First-principles data

Te2V [P-3m1, no. 164], +1.2% shear strain between [1-100] and [0001] by HSE06+D3(BJ) → N(E) within ~0.2 eV of EF 0.385 states/eV per atom, spin polarization ratio near the Fermi energy 44.42 %, largest local magnetic moment (spin contribution) 1.831 μ_B, E_strain 0.286 meV per atom, tangential stress 0.316 GPa
Ba2Sb [I4/mmm], -1.5% uniaxial strain along [110], other dimensions held by LAK (remark: doubtful) → N(E) within ~0.2 eV of EF 0.417 states/eV per atom
ordered Zr0.25Ti0.75N [I4/mmm, no. 139] by r2SCAN+SOC → N(E) within ~0.2 eV of EF 0.416 states/eV per atom
MgScTa [I4mm, no. 107] by HSE06 → N(E) within ~0.2 eV of EF 0.356 states/eV per atom, average electron speed at the Fermi level 3.188 10⁵ m/s
BaPtTe6 [P-1] by PBEsol (remark: doubtful: this method may have relaxed the cell to another structure than the given one) → N(E) within ~0.2 eV of EF 0.415 states/eV per atom
MoS4V [Pm, no. 6], on the lattice of ZrMoS4 by optB88-vdW → N(E) within ~0.2 eV of EF 0.591 states/eV per atom
Nb3TiMo4 [P4/mmm] by HSE06 → N(E) within ~0.2 eV of EF 0.753 states/eV per atom
FeMgNNi2 [P4/mmm, no. 123] by r2SCAN → N(E) within ~0.2 eV of EF 0.408 states/eV per atom, spin polarization ratio near the Fermi energy -22.20 %, largest local magnetic moment (spin contribution) 2.468 μ_B
RhV [Cmmm, no. 65] by r2SCAN → N(E) within ~0.2 eV of EF 0.585 states/eV per atom, average electron speed at the Fermi level 3.155 10⁵ m/s
Ta2Ti3Ge [R-3m], on the lattice of Ta2V3Ge by HSE06 → N(E) within ~0.2 eV of EF 0.775 states/eV per atom
ZrAuIn [P63mc] by HSE06 → N(E) within ~0.2 eV of EF 0.218 states/eV per atom, Hill shear modulus 56.57 GPa, Young's modulus E in the Hill approximation 144.6 GPa, elastic tensor component C11 213.6 GPa, elastic tensor component C12 102.0 GPa, elastic tensor component C13 65.47 GPa
MgRh2Y2 [Immm, no. 71] by PBEsol → N(E) within ~0.2 eV of EF 0.535 states/eV per atom
IrRu7 [Fmm2, no. 42] by LDA → N(E) within ~0.2 eV of EF 0.744 states/eV per atom
NiSi2V2 [Immm, no. 71] by r2SCAN+rVV10 → N(E) within ~0.2 eV of EF 0.446 states/eV per atom
Al6HfV [P4/mmm, no. 123] by PBEsol → N(E) within ~0.2 eV of EF 0.289 states/eV per atom, Hill shear modulus 98.89 GPa, Young's modulus E in the Hill approximation 232.1 GPa, elastic tensor component C11 220.7 GPa, elastic tensor component C12 91.37 GPa, elastic tensor component C13 49.48 GPa
L12-ordered CoPt3 by r2SCAN+SOC (remark: doubtful: the run may have ended in a false, metastable or unconverged electronic or spin state) → N(E) within ~0.2 eV of EF 1.361 states/eV per atom, largest local magnetic moment (spin contribution) 2.235 μ_B, maximum absolute local orbital moment 0.082 μ_B [measured: ordered moment = 1.64 μB (for Co, polarized neutron diffraction)]
InNb6Sn [Pm-3, no. 200] by PBEsol → N(E) within ~0.2 eV of EF 1.483 states/eV per atom
O4Sr2Ta [I4/mmm, no. 139], at 2 GPa by r2SCAN+rVV10 → N(E) within ~0.2 eV of EF 0.345 states/eV per atom
Hf2SSeTe2 [Pm, no. 6] by r2SCAN+D3(BJ) → N(E) within ~0.2 eV of EF 0.080 states/eV per atom
Cd4SSe2Te [P4/mmm, no. 123] by r2SCAN → N(E) within ~0.2 eV of EF 0.092 states/eV per atom
MgPd6Ta [P4/mmm, no. 123] by SG4 → N(E) within ~0.2 eV of EF 0.457 states/eV per atom
AsIn3NP [P3m1, no. 156] by HSEsol → N(E) within ~0.2 eV of EF 0.081 states/eV per atom
CGa3 [R-3m, no. 166], on the lattice of Al3C by r2SCAN → N(E) within ~0.2 eV of EF 0.309 states/eV per atom, average electron speed at the Fermi level 8.750 10⁵ m/s, ħω_p (directional average) 7.558 eV, bare in-plane plasma frequency ωp,ab 7.918 eV, c-axis Drude plasma frequency 6.781 eV, direction-averaged ρλ 9.156 10⁻¹⁶ Ω m²
CrGaMn2 [Fm-3m, no. 225], -1.2% biaxial strain in the (001) plane by PBEsol (remark: doubtful) → N(E) within ~0.2 eV of EF 0.778 states/eV per atom, average electron speed at the Fermi level 2.249 10⁵ m/s, spin polarization ratio near the Fermi energy -72.24 %, largest local magnetic moment (spin contribution) 0.911 μ_B, E_strain 2.926 meV per atom, mean in-plane normal stress in the tension-positive convention -3.457 GPa